crystal, space group, system, theory, remark, volume per atom [A^3/atom], observed
Al4AuCuSc6, "I4/mmm, tetragonal", -, r²SCAN+rVV10, -, 18.8, -
ordered TiW0.5Mo0.5Co4, "P3m1, trigonal", -, MACE-MPA-0 (machine-learned potential), -, 12.3, -
ordered CdSi0.5Ge0.5O3, "R-3, rhombohedral", R-3 atomic arrangement with 0% mixed pairs, r2SCAN meta-GGA, -, 10.9, -
CsCuSe3U, "Cmcm, orthorhombic", +0.5% equibiaxial strain in (100), SevenNet-l3i5 (machine-learned potential), -, 30.4, "unstrained CsCuSe3U (Cmcm): volume = 29.22 Å³/atom (153 K, diffraction)"
Li2MgS4Si, "I-4, tetragonal", -, PET-MAD-S 1.6 (machine-learned potential), -, 20.3, -
As4Hf4IrRh3, "P-43m, cubic", -, GGA-PBEsol, -, 18.2, -
F2La2OSe, "R-3m, rhombohedral", at 8 GPa, r2SCAN meta-GGA, -, 17.2, -
Co5P2Y2, "P4/mmm, tetragonal", -, r2SCAN meta-GGA, doubtful, 13.9, -
C8H9ClN2O3, P-1, -, r²SCAN+D4, -, 10.2, -
Al2As5B2In, "P1, triclinic", P1 atomic arrangement with 50% mixed pairs, r2SCAN meta-GGA, -, 19.9, -
Nb3Se10V, "Pm, monoclinic", -, r²SCAN+D3(BJ), -, 25.6, -
ordered SrZr0.5Ti0.5O3, "C2/m, monoclinic", -, r2SCAN meta-GGA, -, 12.9, -
Ge4Ni4Zr3, "Immm, orthorhombic", -1.2% equibiaxial strain in (001), GGA-PBEsol, -, 14.5, -
CsBaHgBi, F-43m, -, PET-MAD-S 1.6 (machine-learned potential), -, 42.0, -
ordered CdSe0.2Te0.8, "I-4, tetragonal", -, Stillinger-Weber (force field), -, 32.6, -
Bi2NbSi2Zr, "P4mm, tetragonal", -1.2% [001] uniaxial strain, r2SCAN meta-GGA, -, 20.4, -
La2O6SrTi, "R-3, rhombohedral", -, SevenNet-l3i5 (machine-learned potential), -, 15.1, -
BrCl3Cs2I2Sn, "Cm, monoclinic", -, HSE06 hybrid DFT, -, 39.8, -
N5Zr4, "I4/m, tetragonal", +0.8% equibiaxial strain in (001), r2SCAN meta-GGA, -, 13.2, -
TiPt2Al5, I4/mmm, -, HSE06 hybrid DFT, -, 15.1, -
IOSc, "C2/m, monoclinic", -3% equibiaxial strain in (100), HSE06+D3, -, 21.7, -
Bi2O2Se, "I4/mmm, tetragonal", -1.5% [100] uniaxial strain, LAK, -, 19.4, unstrained Bi2O2Se (I4/mmm): volume = 18.49 Å³/atom (diffraction)
MgTiAu4, Cmmm, -, DFT-LDA, -, 16.3, -
C28H10F8Se4, "P21/c, monoclinic", -, rVV10, -, 11.7, -